Simulation summary

| crystal | space group | case | observed | theory | remark | result |
|---|---|---|---|---|---|---|
| BaSr2CaSe3S | Pm | - | - | PET-OMat-S (machine-learned potential) | - | transverse wave speed cT in a polycrystalline solid 2.522 km/s; θD from the mean sound velocity 265.2 K |
| Nb6IrNi | Pm-3 | - | - | hybrid DFT (HSE06) | - | density of states N(E) averaged over approximately EF ± 0.2 eV 0.465 states/eV per atom; Hill shear modulus 99.54 GPa; Young's modulus (Voigt–Reuss–Hill average) 260.0 GPa; second-order elastic constant C11 427.2 GPa; second-order elastic constant C12 121.6 GPa; second-order elastic constant C44 74.21 GPa |
| Ge2 Ni2 Pd1 W1 | #99 | - | - | DFT (PBEsol) | - | frequency of the lowest Γ-point optical mode (negative values denote imaginary frequencies) 89.35 cm⁻¹ |
| ordered Ba0.5Sr0.5SeO4 | #164 | - | - | r2SCAN+D3(BJ)-ATM | - | maximum zone-centre vibrational frequency of the computational cell 922.4 cm⁻¹ |
| Mg1 Te6 Zn5 | #162 | - | - | DFT (r2SCAN) | - | volume per atom 24 A^3/atom |
| Ca1 Te4 Zn3 | #6 | - | - | PBEsol+U | doubtful | hole effective mass mh* harmonically averaged over directions 0.354 m_e |
| Ba1 Ga2 Mg4 Si1 | #123 | - | - | DFT (r2SCAN) | without LO-TO splitting | ω_max(Γ) 281 cm⁻¹ |
| ordered Hf0.75Ti0.25C | #65 | - | - | hybrid DFT (HSE06) | - | density of states N(E) averaged over approximately EF ± 0.2 eV 0.093 states/eV per atom; Hill shear modulus 200.1 GPa; Young's modulus (Voigt–Reuss–Hill average) 474.0 GPa; νH 0.185; polycrystalline longitudinal sound velocity 6.853 km/s; transverse wave speed cT in a polycrystalline solid 4.262 km/s |
| ordered AuIn0.5Ga0.5Te2 | #82 | at 8 GPa | - | DFT (PBEsol) | - | volume per atom 28 A^3/atom |
| Co4 Ni1 Sc5 | #123 | - | - | HISS | - | volume per atom 17 A^3/atom |
| hexagonal HfB2 | - | +1% uniaxial strain along [1-100] | - | DFT (r2SCAN) | - | frequency of the lowest Γ-point optical mode (negative values denote imaginary frequencies) 439.1 cm⁻¹ |
| RuNiGaAl | Pmmm | - | - | r2SCAN+rVV10 | - | formation energy per atom -0.6 eV atom⁻¹ |
| AlB2N3 | P3m1 | +1% uniaxial strain along [11-20] | - | mBJ | - | calculated band-gap energy 4.5 eV |
| ordered Ga0.5Al1.5AsBi | #156 | - | - | DFT (r2SCAN) | - | volume per atom 27 A^3/atom |
| Pd | Fm-3m | -1.5% biaxial strain in the (111) plane | unstrained Pd (Fm-3m): volume 14.75 Å³/atom (diffraction) | rMS-RPBEl | - | volume per atom 15 A^3/atom |
| La1 Pd2 Ti1 | #123 | - | - | r2SCAN+SOC | - | density of states N(E) averaged over approximately EF ± 0.2 eV 0.777 states/eV per atom; avg. Fermi velocity vF 4.180 10⁵ m/s |
| Ag1 Ga2 Hf1 | #123 | - | - | hybrid DFT (HSE06) | - | volume per atom 17 A^3/atom |
| La2Au2Zn4InGa | C222 | - | - | SevenNet-0 (machine-learned potential) | - | Hill shear modulus 14.18 GPa; Young's modulus (Voigt–Reuss–Hill average) 40.10 GPa; maximum zone-centre vibrational frequency of the computational cell 197.6 cm⁻¹; νH 0.414; polycrystalline longitudinal sound velocity 3.305 km/s; transverse wave speed cT in a polycrystalline solid 1.267 km/s |
| Pd2 Zr1 | #139 | - | - | DFT (r2SCAN) | - | calculated band-gap energy 0.0 eV |
| Rb3K3Te2F2 | Fmmm | - | - | DFT (r2SCAN) | - | static dielectric constant 9 |
| Cs1 Li2 P1 | #166 | - | - | DFT (r2SCAN) | - | formation energy per atom -0.7 eV atom⁻¹ |
| Mo2 Nb1 Se2 Te4 | #156 | -4.5% biaxial strain in the (0001) plane, other dimensions held | - | optB88-vdW | - | density of states N(E) averaged over approximately EF ± 0.2 eV 0.394 states/eV per atom |
| ordered Cd0.5Zn0.5Te | #160 | - | - | DFT (PBEsol) | - | volume per atom 31 A^3/atom |
| chalcopyrite ZnSiAs2 | - | at 1.5 GPa | ZnSiAs2 (chalcopyrite, I-42d) at ambient pressure: band gap 1.7 eV (298 K) | DFT-LDA | - | calculated band-gap energy 1.0 eV |
| As3 Bi1 In4 | #215 | - | - | DFT (r2SCAN) | - | volume per atom 31 A^3/atom |
| Ba1 Ge1 Ir1 | #129 | +1.5% biaxial strain in the (001) plane | - | DFT (PBEsol) | - | density of states N(E) averaged over approximately EF ± 0.2 eV 0.691 states/eV per atom; average of the two in-plane principal stresses (tension taken as positive) 1.507 GPa |
| MgO | Pm-3m | - | - | LAK | doubtful: it includes the strain energy of another functional's geometry | energy relative to the rock-salt phase 853.7 meV atom⁻¹ |
| NbMo2SiC4 | P3m1 | - | - | DFT (PBEsol) | - | bulk modulus 220 GPa |
| Au6 Cu1 Pd1 Sc4 | #107 | - | - | DFT (r2SCAN) | without LO-TO splitting | ω_max(Γ) 248 cm⁻¹ |
| γ-InSe | R3m | - | - | r2SCAN+D3(BJ) | - | volume per atom 30 A^3/atom |
| Cu3 Se2 Ta1 Te2 | #35 | - | - | DFT (r2SCAN) | - | Hill shear modulus 23.10 GPa; Young's modulus (Voigt–Reuss–Hill average) 56.95 GPa; νH 0.232; polycrystalline longitudinal sound velocity 3.168 km/s; transverse wave speed cT in a polycrystalline solid 1.871 km/s |
| B1 Br2 K1 Mg1 O3 Zn1 | #146 | - | - | DFT (r2SCAN) | - | crystal density 2.812 g cm⁻³; mean nearest-neighbor separation 1.956 Å; unit-cell edge length a 4.966 Å; c lattice constant 28.81 Å; mean interatomic distance between zinc and its 3 nearest neighbouring atoms 1.954 Å; mean interatomic distance between magnesium and its 3 nearest neighbouring atoms 1.942 Å |